Calculated properties

At the r²SCAN level, lithium cadmium vanadate (P4₃22) shows a magnetic moment of 0.00 Bohr magnetons per atom.

According to MACE-MPA-0 (machine-learned potential), In₂GaNAs₂ (P3m1) (remark: without LO-TO splitting) has a highest phonon wavenumber at q = 0 (without LO–TO splitting) of 486 cm⁻¹.

According to GGA-PBE, diamond cubic silicon (pressure: 1.5 GPa) has an atomic volume of 20.1 Å^3/atom. When Si (Fd-3m) at ambient pressure is measured, the volume is 20.02 Å³/atom (298 K, diffraction).

At the r²SCAN level, Ti₂PdNiSi₄ (Pm) (pressure: 1.5 GPa) shows an atomic volume of 13.9 Å^3/atom.

According to GGA-PBE, NiAs-type manganese selenide (under uniaxial strain of +1% in the [11̄00] direction, other dimensions fixed) has a magnetic moment of 0.00 Bohr magnetons per atom.

According to MACE-MPA-0+D3(BJ) (machine-learned potential), CdS (P63/mmc) (-1% uniaxial strain along [11-20]) has an atomic volume of 20.1 Å^3/atom. In the lab, unstrained CdS (F-43m) shows a volume of 24.81 Å³/atom (diffraction).

At the r²SCAN level, MnNbO4 (Cmmm) (remark: not the ground state) shows a magnetic moment of 0.67 Bohr magnetons per atom.

According to HSE, PbGeSi₂N₄O₂ (P1) has a theoretical VBM–CBM gap of 2.92 eV.

According to MACE-MPA-0 (machine-learned potential), MoNi (P4/mmm) (under biaxial strain of +1.6% in the (001) plane) has an atomic volume of 13.4 Å^3/atom.

At the LDA level, Pb₃S₂Te (I4/mmm) (under uniaxial strain of -0.5% in the [001] direction) shows a total energy per atom referenced to zero strain of 0.337 meV/atom and a uniaxial stress (+ tensile, − compressive) of -0.760 GPa.

At the GGA-PBE level, Li₁₃Sn₅ (P3̄m1) shows a N(E) within ~0.4 eV of E_F of 0.188 states/eV per atom.

According to PET-OMat-S (machine-learned potential), potassium aluminum molybdate (P3̄m1) (under biaxial strain of +2.4% in the (0001) plane) has an atomic volume of 17.1 Å^3/atom.